Within PET-MAD-S 1.6+D3(BJ) (machine-learned potential), CuYTe2 [P3m1] (+2.4% biaxial strain in the (10-10) plane, other dimensions held) is found to have a frequency of the lowest Γ-point optical mode (negative values denote imaginary frequencies) of 67.82 cm^-1. When unstrained GaSr2SbO6 (I4/m) is measured, the band gap is 3.52 eV (powder, 295 K, diffuse reflectance). Within PW91, GaSr2SbO6 [Fm-3m] (+2% biaxial strain in the (110) plane) is found to have a calculated band-gap energy of 0.76 eV. Within DFT-PBEsol, Tl3Br2I [P-6m2] is found to have a lattice parameter a of 4.542 Å, a cell length c of 12.38 Å, a density of 6.758 g cm⁻³ and an avg. NN distance r_NN of 3.309 Å. Within DFT-PBEsol, powellite (calcium molybdate) (-0.5% biaxial strain in the (001) plane) is found to have a strain energy E_s of 0.342 meV/atom and an avg. in-plane stress (+ = tension) of -0.879 GPa.